DFT results

When trigonal Sn3CuAg8 (#156) (1 GPa) is calculated with r2SCAN+D3(BJ) (remark: doubtful), the density of states N(E) averaged over approximately EF ± 0.4 eV is 0.339 states/eV per atom.
When orthorhombic Ni3CoSi8 (#65) (+1.5% biaxial strain parallel to (010)) is calculated with DFT-r2SCAN, the density of states N(E) averaged over approximately EF ± 0.4 eV is 0.172 states/eV per atom, the strain energy Es is 3.721 meV/atom and the direction-averaged in-plane stress σip (positive for tension) is 3.046 GPa.
When monoclinic Ni3Co3FeMn (#12) is calculated with DFT-PBEsol, the density of states N(E) averaged over approximately EF ± 0.4 eV is 1.216 states/eV per atom, the spin polarization near the Fermi level is -6.32 % and the maximum atom-resolved spin moment is 2.703 μ_B.
When trigonal Al2AuPd (#164) is calculated with DFT-HSE06, the density of states N(E) averaged over approximately EF ± 0.4 eV is 0.345 states/eV per atom.
We ran WC on TaCu2 (Fmmm) and found that its density of states N(E) averaged over approximately EF ± 0.4 eV is 0.744 states/eV per atom.
We ran r2SCAN+D3(BJ) on orthorhombic PtNbZr2S8 (#44) and found that its density of states N(E) averaged over approximately EF ± 0.4 eV is 0.384 states/eV per atom.
We ran DFT-PBEsol on tetragonal Ir2USi2 (#139) and found that its density of states N(E) averaged over approximately EF ± 0.4 eV is 1.374 states/eV per atom, its G_VRH is 116.2 GPa, its Young's modulus E in the Hill approximation is 294.4 GPa, its maximum atom-resolved spin moment is 1.607 μ_B, its Poisson's ratio (Hill) is 0.266 and its longitudinal sound velocity vl (polycrystalline) is 5.078 km/s. When Ir2USi2 (P4/nmm) is measured, the ordered moment is 0.1 μB (for U, neutron diffraction).
We ran MVS on trigonal Al6RhAgW4 (#164) and found that its density of states N(E) averaged over approximately EF ± 0.4 eV is 0.315 states/eV per atom.
We ran DFT-HSE06 on Ca2Co2Cu (Immm) (spins up-up-down) (remark: doubtful: the run may have ended in a false, metastable or unconverged electronic or spin state) and found that its density of states N(E) averaged over approximately EF ± 0.4 eV is 0.410 states/eV per atom, its spin polarization near the Fermi level is -9.16 %, its maximum atom-resolved spin moment is 2.000 μ_B and its energy referenced to the solution from a parallel initial spin alignment is -147.0 meV per Co atom.
We ran DFT-r2SCAN on V3Re4 (R-3) and found that its density of states N(E) averaged over approximately EF ± 0.4 eV is 0.635 states/eV per atom.
We ran r2SCAN+rVV10 on trigonal Sn3ZrS7Te (#156) (cell parameters taken from TiSn3S7Te) and found that its density of states N(E) averaged over approximately EF ± 0.4 eV is 0.171 states/eV per atom.
When tetragonal Mo2W4Nb5Ta (#107) is calculated with DFT-PBEsol, the density of states N(E) averaged over approximately EF ± 0.4 eV is 0.705 states/eV per atom.
When tetragonal Pt5Pd4Co4 (#87) is calculated with DFT-r2SCAN, the density of states N(E) averaged over approximately EF ± 0.4 eV is 0.790 states/eV per atom, the spin polarization near the Fermi level is -50.24 % and the maximum atom-resolved spin moment is 2.290 μ_B.
When C13H6Se12 (P-1) (on the lattice of C13H6S12) is calculated with TM, the density of states N(E) averaged over approximately EF ± 0.4 eV is 0.065 states/eV per atom.
We ran DFT-r2SCAN on triclinic AlGaInSb3 (#1) (Cm-type ordering) (remark: doubtful: the cells may differ in a second way, such as a distortion that only some of them made, so their differences needn't come from the stated change) and found that its density of states N(E) averaged over approximately EF ± 0.4 eV is 0.424 states/eV per atom.
We ran DFT-r2SCAN on AuCu2GaS4 (C2) and found that its density of states N(E) averaged over approximately EF ± 0.4 eV is 0.577 states/eV per atom and its energy relative to the ordered I-42m structure is -1.230 meV/atom.